Calculated properties

1. orthorhombic PtNiAgCu5 in Pmm2, no. 25, uniaxial strain ∥ [001]: +1.5%: DFT (PBEsol) theoretical bandgap energy 0.0 eV
2. PbAl2HfO6 in R32: PW91 theoretical bandgap energy 2.3 eV
3. monoclinic GeCSe4 in Cc, no. 9, sheared by +3.38% between the [100] and [010] axes: DFT (PBE) theoretical bandgap energy 1.2 eV
4. Pb4Zn2SeTe5 in Pm: DFT (PBE) theoretical bandgap energy 0.6 eV
5. paratellurite (TeO2): HSE06@PBE theoretical bandgap energy 3.9 eV [expt.: optical gap = 3.75 eV (α)]
6. trigonal ordered W0.5Mo0.5S1.5Se0.5 in P3m1, no. 156, -4.5% strain along [0001], no Poisson relaxation: GW (G₀W₀@PBE) theoretical bandgap energy 0.9 eV
7. Ba2AgSb in Fm-3m: PBE0 theoretical bandgap energy 1.0 eV
8. PtSbSe3 in C2/m: rev-vdW-DF2 theoretical bandgap energy 0.0 eV
9. monoclinic GeSi2N4 in Pm, no. 6, sheared by +1.5% between the [010] and [100] axes: DFT (PBE) theoretical bandgap energy 3.5 eV
10. cubic HfNiSi in F-43m, no. 216, +2.25% strain along [001], no Poisson relaxation: hybrid DFT (HSE06) theoretical bandgap energy 0.8 eV
11. orthorhombic HfGeO4 in Cmmm, no. 65: DFT (PBEsol) theoretical bandgap energy 1.4 eV
12. zinc-blende GaBi, using the GaSb cell parameters: HSEsol theoretical bandgap energy 0.0 eV
13. Al2NP in P3m1: RPBE+D3 theoretical bandgap energy 0.0 eV
14. LuPO4 in P21/c: HSE06@PBE theoretical bandgap energy 7.7 eV [expt.: LuPO4 (I41/amd): band gap = 8.27 eV (approximate value)]
15. triclinic GeSiN2O in P1, no. 1, P1-ordered, unlike-pair fraction 62%: DFT (PBE) theoretical bandgap energy 3.5 eV
16. wurtzite BP: hybrid DFT (HSE06) theoretical bandgap energy 1.8 eV [expt.: BP (F-43m): band gap = 2.0 eV (298 K)]
17. SnGeSSe in Pm, +3% biaxial strain in the (001) plane, other dimensions held: HSE06@PBE theoretical bandgap energy 1.5 eV
18. orthorhombic ordered W0.75Mo0.25Se2 in Pmm2, no. 25: rev-vdW-DF2 theoretical bandgap energy 0.9 eV
19. cadmoselite (CdSe): hybrid DFT (HSE06) theoretical bandgap energy 1.5 eV [expt.: band gap = 1.7 eV (300 K)]
20. HfGeSi2O8 in P3m1, at 3 GPa: DFT (r2SCAN) theoretical bandgap energy 4.9 eV
21. trigonal Zn2NCl in P3m1, no. 156, biaxial ε∥ = +3%, (0001) plane: DFT (r2SCAN) theoretical bandgap energy 0.4 eV [expt.: unstrained Zn2NCl (Pna21): band gap = 3.21 eV]
22. orthorhombic ZrGeO4 in Cmmm, no. 65: hybrid DFT (HSE06) theoretical bandgap energy 2.9 eV
23. ScSbSeTe2 in R3m, -3% biaxial strain in the (0001) plane, other dimensions held: PBE+D3(BJ) theoretical bandgap energy 0.0 eV
24. SnCdO2 in P4mm, at 4 GPa: PBE0@PBE theoretical bandgap energy 1.3 eV